{"compound": "Fe3Sn", "space_group": "P63/mmc, hexagonal", "method": "HISS", "near-Fermi-level density of states (DOS, window half-width ≈ 0.2 eV) [states/eV per atom]": 0.266, "spin polarization near EF [%]": -17.23, "maximum site-projected spin moment [μ_B]": 3.005, "experiment": "ordered moment 2.2 μB (for Fe, saturation magnetisation)"}